DFT results

Formula, Space group, Case, Theory, Remark, Static k value, experimental value
orthorhombic gallium aluminum phosphide (GaAl2P3), Imm2, -, PBEsol, -, 11.2, -
trigonal CaMg2P2O8, P-3, on the lattice of SrMg2P2O8, PBEsol, -, 7.7, -
monoclinic strontium gallium oxide (SrGa4O7), C2/c, +1.5% uniaxial strain along [010], r2SCAN, -, 9.7, -
ilmenite-type ZnGeO3, R-3, -, r2SCAN, -, 14.1, -
hexagonal Al5C3N, P63mc, -1% biaxial strain in the (0001) plane, PBEsol, -, 14.8, -
monoclinic MgCd2AsClI2, Pm, -, PBEsol, doubtful, 8.6, -
monoclinic Sr4Mg2BiAsSb2, Pm, -, PBEsol, doubtful, 19.5, -
tetragonal strontium indium aluminum telluride (SrInAlTe4), P4/nbm, -, r2SCAN+D3(BJ)-ATM, -, 11.2, -
rhombohedral zinc zirconium fluoride (ZnZrF6), R-3, -0.8% uniaxial strain along [0001], r2SCAN, -, 6.7, -
monoclinic ordered Cs0.4Li0.6I, C2/m, at 2 GPa, PBEsol, -, 7.4, -
hexagonal YSF, P63mc, -, PBEsol, -, 11.9, -
orthorhombic CdB2O4, Cccm, -, r2SCAN+D3(BJ), -, 9.7, -
cubic ordered BaSi0.5Ge0.5O3, Fm-3m, -, r2SCAN, doubtful, 58.0, -
tetragonal YScCu2O2Se2, P4mm, -, r2SCAN, -, 28.4, -
Be3N2, P63/mmc, -, PBEsol, -, 18.8, -
Mg2CdSe2Te, Cmc21, "-3% uniaxial strain along [100], other dimensions held", r2SCAN, -, 7.8, -
orthorhombic zinc lithium vanadium oxide (ZnLiVO4), Cmcm, at 5 GPa, r2SCAN, -, 10.8, ZnLiVO4 (R-3) at ambient pressure: static permittivity = 7.6 (microwave dielectric measurement)
CaRhO6I, P312, -, AM05, -, 11.0, -
TaNO, C2/m, "+2.4% biaxial strain in the (100) plane, other dimensions held", r2SCAN, -, 48.6, -
argutite (GeO2), -, -, r2SCAN, -, 12.9, "static permittivity = 14.5 (single crystal, in the basal plane, infrared reflectance)"
tetragonal ordered Sc0.5In0.5N, I41/amd, -, PBEsol, -, 46.3, -
monoclinic strontium aluminum sulfide (SrAl4S7), C2/c, +2% uniaxial strain along [010], r2SCAN, -, 9.1, -
MgHgZn2Te2Se2, C2, -, PBEsol, doubtful, 12.4, -
rhombohedral Sc2ZnSiO6, R3, -, r2SCAN, -, 18.4, -
CuBC4N4, P-43m, -4.5% uniaxial strain along [001], BLYP, -, 3.2, -
rhombohedral RbBrF2, R-3m, -, PBEsol, -, 5.4, -
orthorhombic cesium platinum selenide (Cs2Pt3Se4), Fmmm, -, PBEsol, -, 10.6, -
tetragonal potassium rubidium niobium oxide (K2RbNbO4), I-4, -, PBEsol, -, 5.7, -
triclinic yttrium indium scandium oxide (YIn2ScO6), P1, -, PBEsol, -, 14.5, -
rhombohedral zinc bismuth titanium oxide (ZnBi2TiO6), R3, -, r2SCAN+D3(BJ)-ATM, -, 39.9, -
monoclinic strontium calcium oxide (SrCa5O6), C2/m, "-1.5% biaxial strain in the (001) plane, other dimensions held", r2SCAN, -, 14.1, -
triclinic ordered Si0.5Ge0.5O2, P1, -, PBEsol, -, 5.5, -